Simulation summary

formula, symmetry, experiment, functional, remark, result
trigonal CuAuSn2, "P-3m1, trigonal", -, r2SCAN, -, room-temperature resistivity 8 μΩ·cm
tetragonal Na3NbS4, "I-42m, tetragonal", -, HSE06, -, theoretical smallest valence-to-conduction band separation at the same k-point 3.64 eV
tetragonal BaAg2SnGe, "I4mm, tetragonal", -, r2SCAN, -, "r2SCAN electron-phonon resistivity at 300 K in the lowest-resistivity direction 11.82 μΩ·cm; maximum-to-minimum directional resistivity ratio from the r²SCAN functional 1.87; electrical resistivity due to phonon scattering at 77 K, calculated with Ziman's formula and the r2SCAN functional 3.54 μΩ·cm; r2SCAN phonon-limited TCR at 300 K 0.345 % per K; electron transport lifetime τ_tr at 300 K (Drude model, r2SCAN) 10.8 fs; ħω_p (r²SCAN) 5.14 eV"
Th5Bi3Sb, P63/mcm, -, "PBEsol, at 300 K with vibrations", -, mean atomic volume at T = 300 K from the PBEsol functional with lattice vibrations 29.68 Å³/atom
ThCr2Si2-type SrCo2P2, -, -, r2SCAN, the magnetic order is undecided, maximum local magnetic moment 0.59 μ_B; magnetization 0.16 T; Fermi-level spin polarization magnitude 29 %; energy gain of the FM state over the most stable alternative spin configuration 2 meV per magnetic atom
hexagonal HfAs, "P63/mmc, hexagonal", -, r2SCAN, -, cell volume per atom 20 Å³/atom
NbCl5, I4/m, NbCl5 (C2/m): volume = 26.79 Å³/atom (diffraction), r2SCAN+rVV10, -, cell volume per atom 26 Å³/atom
AlB2-type yttrium disilicide, -, -, r2SCAN+rVV10, -, formation enthalpy -0.6 eV per atom
Co3SiP5, Pmn21, -, r2SCAN, -, cell volume per atom 13 Å³/atom
rhombohedral ZrGe2O6, "R3, rhombohedral", -, the Bethe-Salpeter equation (on r2SCAN's bands), -, S_1 exciton binding energy (BSE) 0.964 eV; E(first bright exciton) − E(S_1) 0.000 meV; total oscillator strength f_tot of the first bright exciton 0.35 per nm³; E(S_1) − E(T_1) 152.7 meV
tetragonal SrPt2Al2, "I4/mmm, tetragonal", -, PBEsol, -, magnetization M 0.0 Bohr magnetons per atom
rutile ZnF2, P42/mnm, band gap = 7.0 eV, r2SCAN+rVV10, -, theoretical smallest valence-to-conduction band separation at the same k-point 4.22 eV
hexagonal RaHfS3, "P63/mmc, hexagonal", -, r2SCAN, -, theoretical Kane energy at the minimum direct band gap 0.00 eV
monoclinic LiWO2N, "Cc, monoclinic", -, r2SCAN+rVV10, -, formation enthalpy -1.8 eV per atom
monoclinic iodic anhydride, "P21/c, monoclinic", -, r2SCAN+D4, -, magnetization M 0.0 Bohr magnetons per atom
tetragonal La5YIn2, "I4/mmm, tetragonal", -, PBEsol, -, formation enthalpy -0.3 eV per atom
K2O, Pnma, "K2O (CaF2 type, Fm-3m): density = 2.32 g/cm³", HSE06+D3, -, theoretical smallest valence-to-conduction band separation at the same k-point 4.10 eV; crystallographic density D_x 2.83 g/cm3
tetragonal Na2Li2MgTl5, "P4/mbm, tetragonal", -, r2SCAN, -, formation enthalpy -0.1 eV per atom
hexagonal LiBaP, "P63/mmc, hexagonal", -, r2SCAN+rVV10, -, formation enthalpy -1.1 eV per atom
Zr5Al4, P63/mcm, -, r2SCAN, -, cell volume per atom 20 Å³/atom
half-Heusler ScAuSn, -, volume = 22.04 Å³/atom (diffraction), r2SCAN, -, cell volume per atom 23 Å³/atom
rock-salt BaTe, Fm-3m, -, r2SCAN, -, m_h* along the heaviest direction 0.661 mₑ; VB1–VB2 splitting at the VBM 0.00 eV
rhombohedral HgMnCl4, "R-3m, rhombohedral", -, r2SCAN+U+rVV10, -, "m*_DOS,e 0.45 mₑ; minimum energy separation to the next conduction band for states near the CBM 1.74 eV; electron effective mass in the lightest direction 0.54 mₑ; electron effective mass in the heaviest direction 1.13 mₑ; interband spacing to the next-higher band at the electron band edge 2.48 eV; hole DOS mass 4.05 mₑ"
ThOTe, P4/nmm, "density = 9.72 g/cm³ (PbFCl type, X-ray density, X-ray diffraction)", r2SCAN, -, crystallographic density D_x 8.52 g/cm3; decomposition energy (negative if stable) -92 meV/atom; cohesive energy E_c 6.57 eV per atom